Within DFT (r2SCAN), Hf4Ta3Hg2B12 (P-3m1, no. 164) is found to have a ΔHf of -0.78 eV/atom.

WMoO6 (P21/m) was studied in r²SCAN+rVV10, where its atomic volume equals 13.5 Å³/atom.

The H_i defect in ScGa3O6 (Cm, no. 8) was studied in the study of a defect (r²SCAN, against HSE06's band edges), where its ΔEf of the defect at midgap under optimal growth conditions for its formation equals 0.16 eV.

LaSiTe3 (R-3, no. 148) was studied in DFT (r2SCAN), where its ΔHf equals -0.95 eV/atom.

(CO2)(TeF6) (P2/m, no. 10) was studied in DFT (r2SCAN), where its electronic dielectric permittivity εel (r2SCAN meta-GGA) equals 2.00.

Within hybrid DFT (HSE06), P15S2 (Pc) is found to have a calculated smallest direct gap of 1.10 eV.

Within optB86b-vdW, SnSb2Te4 (R-3m) is found to have an atomic volume of 32.5 Å³/atom. In experiments on it, the volume is 31.94 Å³/atom (diffraction).

K2AgSbO4 (P4/mmm, no. 123) was studied in hybrid DFT (HSE06), where its calculated smallest direct gap equals 2.05 eV and its calculated energy gap including spin-orbit interaction equals 1.42 eV.